Calculated properties

Crystal  Space group  System  Functional  Remark  Result  measured
VNbLi2S4  P-6m2, no. 187  -  r²SCAN  -  volume per atom 15 Å³/atom  -
TaZrSr2O6  Fm-3m, no. 225  -1% strain applied along the [110] axis  PET-OMat-S (machine-learned potential)  -  volume per atom 14 Å³/atom  -
Sn2Cu2Y  P4/nmm, no. 129  (001) biaxial strain, ε = +2%  r²SCAN  -  strain component in the direction normal to (001) -2.094 %  -
Ni4Ti  R-3m, no. 166  -  PBEsol  -  heat of formation 0.0 eV/atom  -
SrZnBiF  P4/nmm  +0.5% biaxial strain in the (001) plane  SevenNet-l3i5 (machine-learned potential)  -  E_strain 0.247 meV per atom; average in-plane stress (tensile positive) 0.326 GPa  -
Ag2Ge4O9  Pca21  -  WC  doubtful: it includes the strain energy of another functional's geometry  heat of formation -1.2 eV/atom  -
Zn2MgCd3Se5Te  Cm, no. 8  -  LDA  -  calculated VBM–CBM gap 0.7 eV  -
3R-CuLaO2  -  -  LDA  -  calculated VBM–CBM gap 2.5 eV  -
C6H10F6N2Si  P2/c, no. 13  at p = 8 GPa  LDA  -  electron effective mass m* 1.42 mₑ  -
BaCu2Ga2  P4/nmm  -  MACE-MPA-0 (machine-learned potential)  -  volume per atom 21 Å³/atom  -
BiLuLa3Sb3  Amm2, no. 38  (001) biaxial strain, ε = +1.5%  PET-OMAD-S (machine-learned potential)  doubtful: it relaxed to a cell whose proportions differ from the given one's by over 8%  E_strain 4.007 meV per atom; average in-plane stress (tensile positive) 1.266 GPa  -
MnRuSr2O6  I4/m, no. 87  -  HSE06  not the ground state  maximum local spin moment 3.269 Bohr magnetons  -
CO2-III  Cmce  at 6 GPa  PBEsol+D3  -  volume per atom 10 Å³/atom  CO2 (Pa-3) at ambient pressure: volume = 14.82 Å³/atom (150 K, diffraction)
V2MnO2F8  C2/m, no. 12  at p = 1 GPa  LDA+U  -  maximum local spin moment 4.574 Bohr magnetons  -
Ba2UCuS6  Fm-3m  -  r2SCAN+SOC  -  density of states within about 0.2 eV of the Fermi energy 0.750 states/eV per atom  -
wurtz-stannite CZSiS  -  -  DD-r2SCANH  -  calculated direct band gap 2.791 eV; optical transition energy (median) 7.308 eV  smallest direct gap = 3.32 eV (wurtz-stannite, 300 K)
Hf2W7  P-3m1  -  LDA  -  density of states within about 0.2 eV of the Fermi energy 0.670 states/eV per atom  -
AlGaS3  Cmc2_1, no. 36  -  SCAN  doubtful: it includes the strain energy of another functional's geometry  heat of formation -1.0 eV/atom  -
CoPd3Ge2  P3m1  -  PET-OMat-S (machine-learned potential)  -  lowest Γ-point phonon frequency excluding acoustic modes (imaginary reported as negative) 46.60 1/cm  -
Co2AgSn4  R-3m  -  PBEsol  -  heat of formation -0.1 eV/atom  -
In2AgAu  P3m1, no. 156  at p = 4 GPa  r²SCAN  -  volumetric strain -7.081 %  -
Ga2Al2BP5  R3m, no. 160  R3m configuration, 14% heteroatomic pairs  PBEsol  -  volume per atom 19 Å³/atom  -
Al2PtHf6  P-62m, no. 189  +1.6% strain applied along the [1-100] axis  PBEsol  -  reflectance at 589 nm 53.79 %; refractive index at 589 nm 3.964; 589 nm extinction coefficient 3.110; refractive index at 193 nm 1.553; 193 nm extinction coefficient 2.022  -
Hg2TlKSb2  P-3m1, no. 164  -  vdW-DF2  -  single-crystal elastic constant C44 8.05 GPa; Poisson's ratio ν_H in the Hill approximation 0.286; polycrystalline longitudinal sound velocity 2.152 km/s; polycrystalline transverse sound velocity 1.179 km/s; θ_D from elastic constants 116.5 K  -
Nb2Se  C2/m, no. 12  -  optB88-vdW  -  density of states within about 0.4 eV of the Fermi energy 0.614 states/eV per atom  -
Au2ScYSi2  P3m1, no. 156  -  r²SCAN  -  heat of formation -0.9 eV/atom  -
Mo2Ru2Si3Ge  P4mm, no. 99  -  BEEF-vdW  -  heat of formation -0.3 eV/atom  -
HfCs2O3  Cmce, no. 64  -  LDA  doubtful: it includes the strain energy of another functional's geometry  heat of formation -2.7 eV/atom  -
ZnCaSr4  P4/mmm, no. 123  -  PBEsol  without LO-TO splitting  highest-frequency Γ mode without LO–TO splitting 129 1/cm  -
Al2InAg3Se6  I-4, no. 82  -  HSE06  -  unit cell dimension a 6.052 Å; cell length c 33.89 Å; crystallographic density D_x 5.170 g/cc; average nearest-neighbor distance ⟨d_NN⟩ 2.483 Å  -
C4S6  P21/c  -3% biaxial strain in the (010) plane  TASK  doubtful  electron effective mass m* 2.87 mₑ  -
Rh4Ti4AsP3  P-43m, no. 215  -  SOGGA  -  volume per atom 15 Å³/atom  -